First-principles data

formula; space group; case; functional; remark; ΔEf [eV per atom]; measured
BaSbAs2; C2/m; -; hybrid DFT (HSE06); doubtful: it includes the strain energy of another functional's geometry; -0.73; -
AmO2; P4_2/mnm; -; DFT (PBEsol); -; -3.02; AmO2 (Fm-3m): formation enthalpy -932.3 kJ/mol, or -3.221 eV/atom (298 K, solution calorimetry)
CoPtNi2Si4; Pmm2; -; DFT (PBEsol); -; -0.57; -
BaSrSi4; P2/m; -; WC; doubtful: it includes the strain energy of another functional's geometry; -0.42; -
MnRh5Ag2; I4/mmm; -; DFT (PBEsol); not the ground state; 0.08; -
tetragonal La2CoO4; I4/mmm; -; DFT (r2SCAN); -; -2.99; -
PtNb2S6; P1; -; rev-vdW-DF2; -; -0.89; -
Ta4FeZn; P4/mmm; -; MACE-MPA-0 (machine-learned potential); -; 0.01; -
MnZnS2; P3m1; spins ferromagnetic; DFT (r2SCAN); -; -1.01; -
La6IrO12; R-3; -; DFT (PBEsol); -; -2.98; -
Au8Zn2Cd; C2/m; -; r2SCAN+SOC; doubtful: it includes the strain energy of another functional's geometry; -0.15; -
Lu2CrAlO6; P4/mmm; -; r2SCAN+rVV10; not the ground state; -3.16; -